{"compound": "ordered Ge0.25Si0.75", "space_group": "P-4m2, tetragonal", "method": "DFT-LDA", "bulk modulus B [GPa]": 90}
{"compound": "GaS (gallium monosulfide)", "system": "2D sheet, +1.6% uniaxial strain in its plane, at right angles to a shortest lattice vector", "method": "GGA-PBE", "EA [eV]": 3.94}
{"compound": "ordered Cd0.25Zn0.75O", "space_group": "Cm, monoclinic", "experiment": "Cd0.25Zn0.75O (alloy, P63mc): band gap 2.46 eV (film, near-band-edge luminescence)", "method": "vdW-DF2", "theoretical minimum vertical band gap [eV]": 0.449}
{"compound": "Pb2CdFeO4", "space_group": "Pmmm", "method": "GGA-PBE", "DOS near E_F (about ±0.2 eV) [states/eV per atom]": 0.257, "spin polarization ratio near the Fermi energy [%]": -58.95, "largest atomic spin magnetic moment [Bohr magnetons]": 3.018}